Computed values

Formula  Symmetry  Case  experiment  Theory  Remark  Result
LaCoO3 (lanthanum cobaltite)  No. 74  -  -  PBEsol  -  distance from La to its farthest first-shell neighbor 2.492 Å
Mg6Ni8ZnCd  No. 65  -  -  r2SCAN  -  density 6.108 g/cm³; mean distance to the closest neighbouring atom 2.553 Å; lattice parameter a 5.790 Å; unit cell dimension b 12.91 Å; unit-cell parameter c 5.769 Å; average of the 12 shortest interatomic distances from the Ni site 2.701 Å
Fe9Mo3Co2  No. 38  pressurized to 15 GPa  -  EAM (force field)  -  atomic volume 11.5 Å^3/atom
defect chalcopyrite mercury gallium selenide  No. 82  -  -  GLLB-SC  -  m_h* (harmonic average over directions) 0.300 m0
BaAu3Cu2  No. 191  lattice parameters set to BaPt3Cu2 values  -  r2SCAN  -  C33 227.3 GPa; C44 44.52 GPa; Poisson's ratio ν_H in the Hill approximation 0.372; longitudinal sound velocity v_l (polycrystalline) 3.962 km s⁻¹; transverse acoustic velocity v_T in polycrystalline form 1.791 km s⁻¹; θ_D^el 229.3 K
MgCuAlTe3  No. 8  -  -  PBEsol  -  Voigt–Reuss–Hill shear modulus 18.44 GPa; VRH-averaged elastic modulus E 49.12 GPa; Poisson's ratio ν_H in the Hill approximation 0.332; longitudinal sound velocity v_l (polycrystalline) 3.921 km s⁻¹; transverse acoustic velocity v_T in polycrystalline form 1.968 km s⁻¹
CsBrI6  No. 166  -  -  HLE16  -  calculated smallest valence-to-conduction band gap at the same k-point 1.318 eV
TiV3O8  No. 6  -  -  r2SCAN  -  distance from vanadium to the closest atom in its first coordination shell 1.681 Å; distance from V to its farthest first-shell neighbor 1.938 Å
KNp2Te6  No. 71  +3% biaxial strain in (001), no Poisson relaxation  -  vdW-DF2  doubtful: the k-mesh, or the interpolation on it, may be too coarse  highest spin moment of any atom 3.446 μB
CrMn3  No. 221  -  -  MEAM (force field)  -  longitudinal sound velocity v_l (polycrystalline) 5.271 km s⁻¹; transverse acoustic velocity v_T in polycrystalline form 2.368 km s⁻¹; θ_D^el 343.1 K
Sc2MnCdC  P4/mmm  -  -  LDA  -  mean density of states in a window of roughly ±0.4 eV centred on E_F 0.689 states/eV per atom; highest spin moment of any atom 2.067 μB
Ca2TiRh3  No. 166  (11-20) biaxial strain, ε = +3.6%  -  PBEsol  -  atomic volume 18.5 Å^3/atom
BeZnTe2  No. 33  -  -  TASK  -  m_h* (harmonic average over directions) 0.360 m0
Ta2Se5  Pmmn  -3% biaxial strain in the (001) plane  -  PET-MAD-S 1.6+D3(BJ) (machine-learned potential)  -  atomic volume 31.1 Å^3/atom
Ge3Si3C4  No. 160  pressurized to 4 GPa  -  rev-vdW-DF2  -  atomic volume 12.7 Å^3/atom
Hf2Mo3Fe  No. 166  -  -  PBEsol  -  E_form -0.16 eV/atom
FePt5  No. 65  spin-polarized, FM  -  r2SCAN  doubtful: it includes the strain energy of another functional's geometry  E_form -0.21 eV/atom
CoGe (cobalt monogermanide)  No. 216  -  -  r2SCAN  -  E_form 0.66 eV/atom
W2Au  No. 12  -  -  r2SCAN  -  mean radius of the first coordination shell around the tungsten site 2.877 Å
As  R-3m  -  As (orthorhombic black-phosphorus type, Cmce): hole mass 0.4 m_e (along c, 90 K, NanoARPES)  LDA  -  m_h* (harmonic average over directions) 0.885 m0
PtAgCu2  No. 25  -  -  HSE03  -  calculated energy gap 0.00 eV
ScIn3AlN5  Imm2  +1% biaxial strain in the (001) plane  -  vdW-DF-cx  -  calculated smallest valence-to-conduction band gap at the same k-point 0.629 eV
Zr2HgSn  No. 123  -  -  rSCAN  -  mean density of states in a window of roughly ±0.2 eV centred on E_F 0.708 states/eV per atom; Fermi-surface average of v_F 4.236 10⁵ m/s
Ir5Ni2Ge4  No. 156  -  -  PBEsol  -  E_form -0.12 eV/atom